Simulation summary

## AlB2-type vanadium diboride
optB88-vdW results
net magnetization: 0.00 μ_B/atom

## trigonal FeBr2 (iron(II) bromide) (P-3m1)
r2SCANh results
remark: in its own antiferromagnetic order
net magnetization: 0.00 μ_B/atom
experiment: saturation moment per atom = 1.416 μB (in a saturating field, 4.2 K, magnetization above the metamagnetic transition at 3.15 T)

## NaCl-type lithium hydride
PBE0 results
polycrystalline shear modulus G: 45.0 GPa
E (polycrystalline average): 96.4 GPa
isotropic Poisson ratio ν: 0.0706
elastic stiffness coefficient c11: 87.0 GPa
elastic stiffness coefficient c12: 12.6 GPa
elastic stiffness coefficient c13: 12.6 GPa
experiment: shear modulus = 35.9 GPa (polycrystal, 298 K, 6Li isotope, ultrasound), Young's modulus = 77.6 GPa (polycrystal, 298 K, 7Li isotope, ultrasound), Poisson's ratio = 0.106 (isotropic average of measured elastic constants), C11 = 66.33 GPa (single crystal, 298 K, natural Li isotopes, adiabatic), C12 = 14.9 GPa (298 K, adiabatic, 7Li isotope)

## Ir3Ge7-type molybdenum antimonide
r2SCAN0 results
volume per atom: 21.6 Å³/atom

## carlinite (thallium(I) sulfide)
BLYP results
formation energy per atom: -0.46 eV/atom
experiment: Tl2S (anti-CdI2 type): formation enthalpy = -97 kJ/mol

## Pb2(VO)3(SeO3)5 (Pnma)
r²SCAN results
lattice parameter a: 17.004 Å
unit-cell parameter b: 10.737 Å
c lattice constant: 9.056 Å
experiment: a = 17.013, b = 10.71, c = 9.059 Å (293 K, diffraction, on the paper's own axes)

## rock-salt terbium nitride
r2SCAN0 results
remark: 4f levels left out
calculated bandgap: 1.68 eV

## tetragonal LuNi2B2C (lutetium nickel borocarbide) (I4/mmm)
AM05 results
net magnetization: 0.00 μ_B/atom

## hcp chromium monohydride
PBE results
formation energy per atom: -0.01 eV/atom
experiment: formation enthalpy = -6 kJ/mol (298 to 423 K)

## PbCl2-type ThS2 (Pnma)
revTPSS results
lattice parameter a: 7.269 Å
unit-cell parameter b: 4.259 Å
c lattice constant: 8.645 Å
experiment: a = 7.263, b = 4.267, c = 8.617 Å (diffraction, on the paper's own axes)

## NaInO2 (R-3m)
vdW-DF2 results
calculated min. direct gap: 1.78 eV
experiment: band gap = 3.9 eV (rhombohedral delafossite, powder, diffuse reflectance spectroscopy)

## thenardite-type cadmium orthosilicate
r2SCAN, Reuss's bound, as under hydrostatic pressure results
bulk modulus: 123 GPa
experiment: bulk modulus = 119.2 GPa (single crystal, 298 K, single-crystal X-ray diffraction in a diamond-anvil cell to 9.51 GPa)

## CsSnI3 (Pnma)
BLYP results
remark: it relaxed far from the starting structure
calculated min. direct gap: 1.22 eV

## orthorhombic In2Te3 (indium(III) telluride) (Imm2), geometry optimized at the r²SCAN-D4 level
r²SCAN results
remark: of the electrons alone, at long wavelengths
refractive index n: 3.00
birefringence: 0.00127

## Rb4Ge(P2S6)2 (C2/c), on the r2SCAN+rVV10 structure
HISS results
calculated bandgap: 3.60 eV
experiment: Rb4Ge(P2S6)2 (monoclinic): band gap = 3.0 eV

## orthorhombic YAlO3 (yttrium orthoaluminate) (Pnma)
MS2 results
bulk modulus: 207 GPa
experiment: bulk modulus = 192 GPa (isothermal equation of state from diffraction to 8.8 GPa)

## Li2CdGeS4 (Pmn21)
r2SCANh results
lattice parameter a: 7.758 Å
unit-cell parameter b: 6.853 Å
c lattice constant: 6.394 Å
experiment: a = 7.737, b = 6.85, c = 6.369 Å (single crystal, 295 K, single-crystal X-ray diffraction, on the paper's own axes)

## perovskite NaOsO3
RPBE results
lattice parameter a: 5.466 Å
unit-cell parameter b: 7.704 Å
c lattice constant: 5.430 Å
experiment: a = 5.338, b = 5.383, c = 7.582 Å (orthorhombic perovskite, single crystal, Pbnm setting, single-crystal XRD, on the paper's own axes)

## monoclinic Mg48Si34O85(OH)62 (Pm)
r2SCAN+D4 results
volume per atom: 9.9 Å³/atom

## wakefieldite-(Nd) (neodymium vanadate), r2SCAN-optimized structure
DD-RSH-CAM results
remark: 4f levels left out
calculated min. direct gap: 6.21 eV
experiment: optical gap = 3.72 eV (zircon, single crystal, 298 K, UV-vis absorption)

## cubic Bi4Ge3O12 (bismuth germanate) (I-43d)
r²SCAN results
volume per atom: 15.5 Å³/atom
experiment: volume = 15.22 Å³/atom (diffraction)

## cubic Be3Mn4Si3O12S (P-43n)
LDA results
bulk modulus: 126 GPa
experiment: bulk modulus = 111 GPa (helvite, single crystal, single-crystal compression)

## D023 hafnium trialuminide
r2SCAN+D4 results
volume per atom: 16.7 Å³/atom

## melilite-type Sr2CdGe2OS6, r2SCAN-optimized structure
mBJ results
calculated min. direct gap: 3.70 eV
experiment: band gap = 3.62 eV (optical)

## CrB-type ScSi (Cmcm)
PBE+D3 results
volume per atom: 17.5 Å³/atom

## tetragonal ScAu2 (I4/mmm)
rVV10 results
lattice parameter a: 3.590 Å
c lattice constant: 8.901 Å
experiment: a = 3.508, c = 8.725 Å (MoSi2 type)

## cubic zirconium tungstate (P213)
r2SCAN+D3 results
remark: D3 may have made this false
elastic stiffness coefficient c33: 155 GPa
elastic stiffness coefficient c44: 26.4 GPa
elastic stiffness coefficient c66: 26.4 GPa
experiment: C44 = 27.4 GPa (alpha, cubic, 300 K, resonant ultrasound)

## monoclinic Ga4SnS7 (Pc)
AM05 results
lattice parameter a: 7.287 Å
unit-cell parameter b: 6.423 Å
c lattice constant: 12.518 Å
β: 106.22 deg
experiment: a = 7.269, b = 6.361, c = 12.408 Å (293 K, X-ray diffraction, on the paper's own axes)

## rock-salt hafnium nitride
vdW-DF-cx results
polycrystalline shear modulus G: 164 GPa
E (polycrystalline average): 414 GPa
isotropic Poisson ratio ν: 0.263
elastic stiffness coefficient c11: 645 GPa
elastic stiffness coefficient c12: 114 GPa
elastic stiffness coefficient c13: 114 GPa
experiment: shear modulus = 174 GPa (rock salt), Young's modulus = 498 GPa (rock salt, orientation average from single-crystal elastic constants), Poisson's ratio = 0.25 (cubic), C11 = 679 GPa (295 K, neutron scattering), C12 = 119 GPa (295 K, neutron scattering)

## hauerite (manganese disulfide) (Pa-3)
LAK results
bulk modulus: 66 GPa
experiment: bulk modulus = 76 GPa (hauerite, static compression)

## tetragonal ZnBr2 (zinc bromide) (I41/acd)
SCAN results
formation energy per atom: -0.99 eV/atom
experiment: formation enthalpy = -328.65 kJ/mol (298.15 K)

## wurtzite beryllium oxide (P63mc)
r2SCAN+D4 results
longitudinal acoustic velocity (v_L): 12.2 km s⁻¹
transverse sound velocity: 7.45 km s⁻¹
Debye temperature: 1291 K
experiment: longitudinal speed of sound = 12.16 km/s (298 K), transverse speed of sound = 7.35 km/s (ZnO structure, polycrystal), Debye temperature = 1173 K